The (010) surface of BaCuBiSe3 (space group P21/m) (6.2 Å film) was studied in HSE06 hybrid DFT, where its computed min. direct gap equals 1.568 eV. Within r²SCAN+D3(BJ)-ATM, the tetragonal RbNbAsO₅Cl (1 0 0) surface (space group P4/nmm) (film 10.0 angstroms in thickness) is found to have a computed min. direct gap of 3.454 eV. The (11-20) surface of InAlAs2 (space group P3m1) (8.3 Å film) was studied in HSE06 hybrid DFT, where its computed min. direct gap equals 2.189 eV. Within HSEsol, the monoclinic CsZnI₃ (1 1 0) surface (space group C2/m) (film 8.2 angstroms in thickness) is found to have a computed min. direct gap of 4.462 eV. Within HSE12, the (11-20) surface of SrZrPI (space group R3m) (4.0 Å film) is found to have a computed min. direct gap of 0.564 eV. A freestanding sheet of monoclinic ordered Hf₀.₈Zr₀.₂SSe (space group Cm) (2L) was studied in HSE06+D3, where its computed min. direct gap equals 1.457 eV. Within DFT-LDA, monoclinic Ba₂HgPSb (space group P2₁/m) is found to have a computed min. direct gap of 0.269 eV. Within GW (G0W0 from r²SCAN), a freestanding sheet of alpha-zirconium nitride chloride (space group Pmmn) (3L) is found to have a computed min. direct gap of 3.067 eV. Experiment gives bulk ZrNCl (R-3m) a smallest direct gap of 3.4 eV (at an unstated temperature, by optical absorption). A (010) thin film of HCdOF (~11 Å thick, indexed on the ordered crystal's axes, outermost F replaced by Cl) was studied in r2SCAN meta-GGA, where its computed min. direct gap equals 2.543 eV. Within r2SCAN meta-GGA, rhombohedral YBiO₃ (space group R3̄) is found to have a computed min. direct gap of 3.072 eV. In experiments on YBiO3 (defective fluorite-type cubic, Fm-3m), the smallest direct gap is 3.6 eV (film, spectroscopic ellipsometry and optical transmission). the monoclinic ordered SrS₀.₈Se₀.₂ (1 0 0) surface (space group C2/m) (film 6.1 angstroms in thickness) was studied in r²SCAN+D3(BJ)-ATM, where its computed min. direct gap equals 0.880 eV. Within rVV10, a freestanding sheet of monoclinic Ge₂PtS₂Te₂ (space group C2/m) (3L) is found to have a computed min. direct gap of 0.239 eV. Within HISS+SOC, the orthorhombic CsGaH₄ (1 0 0) surface (space group Pnma) (film 4.9 angstroms in thickness) (remark: doubtful: the cells may differ in a second way, such as a distortion that only some of them made, so their differences needn't come from the stated change) is found to have a computed min. direct gap of 6.440 eV. Within DFT-LDA, the monoclinic K₂HgCl₄ (0 1 0) surface (space group C2/m) (film 10.4 angstroms in thickness) is found to have a computed min. direct gap of 2.724 eV. Within mTASK, orthorhombic ZnSi₂O₅ (space group Cmcm) is found to have a computed min. direct gap of 6.509 eV. the tetragonal HfSe (1 0 0) surface (space group I4₁md) (film 10.6 angstroms in thickness) was studied in HSE06 hybrid DFT, where its computed min. direct gap equals 0.353 eV. A (100) film of Rb2PBr5 (about 12 Å thick (on the ordered crystal's own axes), with Cl for the outermost Br) was studied in r2SCAN meta-GGA, where its computed min. direct gap equals 2.563 eV. Within HSE06 hybrid DFT, trigonal Cd₂HgSSe₂ (space group P3m1) is found to have a computed min. direct gap of 0.849 eV and a hole conductivity effective mass (directional harmonic mean) of 0.209 mₑ. Within HISS, the monoclinic CdC₄N₂H₄Cl₂ (1 0 0) surface (space group C2/m) (film 17.3 angstroms in thickness) is found to have a computed min. direct gap of 4.470 eV. the trigonal ordered In₀.₂₅Ga₀.₇₅P₀.₇₅Sb₀.₂₅ (112̄0) surface (space group P3m1) (film 8.1 angstroms in thickness) was studied in mBEEF, where its computed min. direct gap equals 1.720 eV. Within DFT (PBEsol), the orthorhombic strontium zinc oxide (1 0 0) surface (space group Pnma) (film 5.8 angstroms in thickness) (remark: doubtful: the cells may differ in a second way, such as a distortion that only some of them made, so their differences needn't come from the stated change) is found to have a computed min. direct gap of 1.558 eV. In experiments on SrZnO2 (Pnma), the band gap is 3.95 eV (nanostructure, optical absorption edge). Within HSE06+D3, a freestanding sheet of monoclinic InSbSe (space group Cm) (1L) is found to have a computed min. direct gap of 2.317 eV. A freestanding sheet of monoclinic PdSnSe₄ (space group C2/m) (2L) was studied in DFT-LDA, where its computed min. direct gap equals 0.793 eV. Within HSE06 hybrid DFT, the trigonal Al₂BPAs₂ (112̄0) surface (space group P3m1) (film 3.7 angstroms in thickness) is found to have a computed min. direct gap of 1.534 eV.